Task: estimate the PET-OMat-S (machine-learned potential) result for Pb3SnSe3Te (R3m).
Answer: volume 30.7 Å³ per atom

Task: estimate the vdW-DF-cx result for Ni₄Mg₃In₅ (#215).
Answer: volume 19.0 Å³ per atom

Q: What does DFT-HSE06 give for In4AuSb5 (Imm2)?
A: The volume is 33.8 Å³ per atom.

Task: estimate the DFT-PBEsol result for VRu₂Si (#225) (under an applied pressure of 10 GPa) (remark: not the ground state).
Answer: volume 12.2 Å³ per atom

Task: estimate the DFT-PBEsol result for In2Ga2AlP5 (I-4m2).
Answer: volume 22.2 Å³ per atom

Task: estimate the DFT-HSE06 result for Ti₄Cr (#87) (under biaxial strain of +3% in the (001) plane).
Answer: volume 16.8 Å³ per atom

Task: estimate the DFT-r2SCAN result for KLaO₂ (#166) (under an applied pressure of 5 GPa).
Answer: volume 17.4 Å³ per atom
Experimentally, KLaO2 (R-3m) at ambient pressure has a volume of 18.49 Å³/atom (diffraction).

Task: estimate the DFT-PBEsol result for CdIn₂GeAs₄ (#121).
Answer: volume 26.6 Å³ per atom